crystal  space group  case  theory  remark  calculated direct gap E_g,dir [eV]  measured
ordered YSc0.75In0.25N2  P2/m  -  AM05  -  0.301  -
SiSe2  Ibam  (100) in-plane biaxial strain of +1.5%, no out-of-plane cell relaxation  HSE06@PBE  -  2.797  -
HfZr2O6 (hafnium zirconium oxide)  Immm  under 5 GPa pressure  DFT-PBE  -  3.897  -
YSc2In3N6 (yttrium scandium indium nitride)  Cm  (001) in-plane biaxial strain of +2.4%  HSE03  -  2.088  -
ordered In0.4Ga0.4Al0.2P  R3m  under 0.5 GPa pressure  PBE+D3(BJ)  -  0.880  -
rhombohedral BiFeO3  R3c  -  WC  -  0.943  -
CdHgZnTe3 (cadmium mercury zinc telluride)  P3m1  under uniaxial strain of +1.6% in the [11-20] direction  DFT-PBE  doubtful: the gap is so narrow that the bands may be crossed or inverted  0.062  -
ordered NaTa0.5Nb0.5O3  R3  -  DFT-PBE  -  2.577  -
ScGa2BN4  P3m1  -  DFT-r2SCAN  -  2.919  -
ordered PbHf0.5Ti0.5O3  P4mm  under 10 GPa pressure  RPBE  -  1.857  -
Sr2HgB2O6  R-3m  (0001) in-plane biaxial strain of -3%, no out-of-plane cell relaxation  LAK  -  2.251  -
LiGaS2 (lithium gallium sulfide)  P2_1  under uniaxial strain of +3.6% in the [100] direction  HSE06@PBE  -  3.349  unstrained LiGaS2 (orthorhombic Pna21): band gap = 4.15 eV (single crystal, optical absorption)
ordered Ge0.5Si0.5O2  P2_1  (001) in-plane biaxial strain of +0.8%  HSE06@PBE  -  6.091  -
Al4P3Sb  Amm2  -  B3PW91  -  1.609  -
2H-CuInO2  P6_3/mmc  -  DFT (LDA)  -  0.676  -
B2AsSb  P-4m2  (001) in-plane biaxial strain of -2%  GW (G0W0 from PBE)  -  1.460  -
alpha-quartz SiO2  P3221  +1% uniaxial strain along [11-20]  HSE06@PBE  -  7.944  unstrained SiO2 (P42/mnm): optical gap = 8.75 eV (single crystal, 290 K, optical absorption threshold)
Sc3Si2N3O4  I-4m2  under 7.5 GPa pressure  DFT (LDA)  -  2.221  -
SrPbPI  Pmm2  -  HSE06@PBE  -  1.702  -
ordered In0.25Ga0.75N  Pm  under uniaxial strain of +2% in the [010] direction  DFT-PBE  -  0.864  In0.25Ga0.75N (alloy, wurtzite, P63mc): band gap = 2.71 eV (film, spectroscopic ellipsometry)
GeHf5N8  I-4  -  DFT-HSE06  -  3.049  -
ordered Sn0.125Si0.875C  P3m1  -  PW91  -  2.514  -
K2AgSbBr6  Fm-3m  under 4 GPa pressure  GLLB-SC  -  2.424  -
beta-PtO2  Pnnm  (001) in-plane biaxial strain of -1.2%  HSE06@PBE  -  1.962  -
MoSeTe  -  isolated sheet  DFT-r2SCAN  -  1.255  -
rhombohedral Al4C3  R-3m  under uniaxial strain of +1% in the [0001] direction  DFT (LDA)  -  2.004  -
wurtzite BAs  P6_3mc  -  DFT-HSE06  -  2.919  BAs (zinc blende, F-43m): smallest direct gap = 4.12 eV (300 K, spectroscopic ellipsometry)
GaAlN2  P3m1  -  DFT (LDA)  -  2.824  -
CdSeMoO6  P-42_1m  -  rev-vdW-DF2  -  3.178  -
NaAgClBr  R3m  -  HSE06@PBE  -  3.717  -
InF3  R-3c  -  PBEsol+D3(BJ)  -  4.168  band gap = 8.2 eV
BiSbTe3  -  isolated sheet, under an in-plane biaxial strain of -1.5%  DFT-PBEsol  -  1.014  -